1. Cu1 In2 P1 Se2 in I-4m2: HSE06 hybrid DFT calculated maximum gap around the Fermi energy 0.811 eV, calculated energy separation between the highest filled and lowest empty states 0.811 eV
2. Rb4Cl3Br in I4/mmm, Te substituting for Cl (site 1 of 2), 1 in 15: r2SCAN meta-GGA calculated maximum gap around the Fermi energy 3.037 eV, calculated energy separation between the highest filled and lowest empty states 0.588 eV
3. Ba3HfSn2O9 in P-3m1: TASK calculated maximum gap around the Fermi energy 4.151 eV, calculated energy separation between the highest filled and lowest empty states 4.151 eV
4. ordered Mo0.5W0.5O3 in P4mm, W-site vanadium, 1 out of 4: GGA-PBEsol calculated maximum gap around the Fermi energy 0.234 eV, calculated energy separation between the highest filled and lowest empty states 0.000 eV
5. Br2 Lu1 S2 Sc1, Br-site Se (next to 2 Lu) in a sheet, 1 out of 12: HSE06 hybrid DFT calculated maximum gap around the Fermi energy 1.626 eV, calculated energy separation between the highest filled and lowest empty states 1.591 eV, total spin magnetic moment of the cell 1 μ_B, largest atomic spin magnetic moment 0.692 μ_B
6. Cs1 Rb3 Sn2 Zn2 in Pm: r2SCAN meta-GGA calculated maximum gap around the Fermi energy 0.695 eV, calculated energy separation between the highest filled and lowest empty states 0.695 eV
7. Al1 Ga1 Hg1 S3 Se1 in P1, neutral vacant Ga site, supercell of 35 atoms: DD-RSH-CAM calculated maximum gap around the Fermi energy 1.291 eV, calculated energy separation between the highest filled and lowest empty states 1.220 eV, total spin magnetic moment of the cell 1 μ_B, largest atomic spin magnetic moment 0.471 μ_B
8. ordered GaSe0.375S0.625 in P3m1: HSE06+D3 calculated maximum gap around the Fermi energy 2.250 eV, calculated energy separation between the highest filled and lowest empty states 2.250 eV
9. HfSn2S3Se3 in R3: HSE06+D3(BJ) calculated maximum gap around the Fermi energy 1.143 eV, calculated energy separation between the highest filled and lowest empty states 1.143 eV
10. c-Zr3N4 in I-43d, K substituting for Zr, 1 in 12: HSE06 hybrid DFT calculated maximum gap around the Fermi energy 1.892 eV, calculated energy separation between the highest filled and lowest empty states 0.000 eV [measured: undoped Zr3N4 (cubic (c-Zr3N4), I-43d): band gap = 1.6 eV]
11. Cl2 Cu1 Ga1 I2 in P1: DD-r2SCANH calculated maximum gap around the Fermi energy 4.962 eV, calculated energy separation between the highest filled and lowest empty states 4.962 eV
12. O6 V2 Zn1 in Amm2, neutral Zn-on-vanadium antisite defect (7-fold site), supercell of 36 atoms: HSE06 hybrid DFT (remark: doubtful) calculated maximum gap around the Fermi energy 1.589 eV [measured: undoped O6 V2 Zn1 (C2/m): band gap = 2.09 eV (powder, diffuse reflectance)]
13. O1 Si1 Sr3 in Pnma, O-site S, 1 out of 8: HSE06 hybrid DFT calculated maximum gap around the Fermi energy 1.024 eV, calculated energy separation between the highest filled and lowest empty states 1.024 eV [measured: undoped O1 Si1 Sr3 (Pnma): band gap = 0.84 eV (powder, diffuse reflectance)]
14. ordered Sn0.25Si0.25Ge0.5 in Pmc21, neutral Ge-on-Si antisite defect, supercell of 32 atoms: HSE06 hybrid DFT calculated maximum gap around the Fermi energy 0.331 eV, calculated energy separation between the highest filled and lowest empty states 0.331 eV
15. Ba1 In2 O4 in I41/amd, O-site N, 1 out of 16: r2SCAN meta-GGA calculated maximum gap around the Fermi energy 1.461 eV, calculated energy separation between the highest filled and lowest empty states 1.461 eV [measured: undoped Ba1 In2 O4 (monoclinic, P21/c): band gap = 2.8 eV (powder, diffuse reflectance)]
16. Ir1 Mg2 Nb1 in F-43m, neutral Mg-on-Nb antisite defect, supercell of 64 atoms: r2SCAN meta-GGA calculated maximum gap around the Fermi energy 0.479 eV, calculated energy separation between the highest filled and lowest empty states 0.000 eV
17. Ga1 In7 Se5 Te3 in P3m1, neutral vacant Se site (site 3 of 5), supercell of 48 atoms: CAM-B3LYP (remark: doubtful: the k-mesh, or the interpolation on it, may be too coarse) calculated maximum gap around the Fermi energy 2.460 eV, calculated energy separation between the highest filled and lowest empty states 2.460 eV
18. Al7P4Sb3 in R3: HSE06 hybrid DFT calculated maximum gap around the Fermi energy 1.886 eV, calculated energy separation between the highest filled and lowest empty states 1.886 eV
19. Cu2 Ge1 Te4 Tl2 in Fmm2, neutral vacant Te site (site 2 of 2), supercell of 36 atoms: r2SCAN meta-GGA calculated maximum gap around the Fermi energy 0.267 eV, calculated energy separation between the highest filled and lowest empty states 0.267 eV
20. α-Ga2O3, Ga-site B, 1 out of 16: HSE06 hybrid DFT calculated maximum gap around the Fermi energy 4.518 eV, calculated energy separation between the highest filled and lowest empty states 4.518 eV [measured: undoped Ga2O3 (α, corundum, R-3c): band gap = 5.1 eV]
21. Cd1 Mg4 O8 Zn3 in P3m1: vdW-DF3-opt1 calculated maximum gap around the Fermi energy 0.818 eV, calculated energy separation between the highest filled and lowest empty states 0.818 eV
22. Fe3 H2 Na3 O22 Se6 in P1, close dopant pair: HSE06 hybrid DFT (remark: doubtful) calculated maximum gap around the Fermi energy 1.115 eV
23. 2H-ScCuO2 in P63/mmc, V substituting for Cu, 12.5% V: r2SCAN meta-GGA calculated maximum gap around the Fermi energy 0.434 eV, calculated energy separation between the highest filled and lowest empty states 0.000 eV [measured: undoped ScCuO2 (phase not stated): optical gap = 3.3 eV]
24. Al1 As3 Ga2 in R3, Al-site Zn (site 2 of 2), 1 out of 4: r2SCAN meta-GGA calculated maximum gap around the Fermi energy 1.005 eV, calculated energy separation between the highest filled and lowest empty states 0.000 eV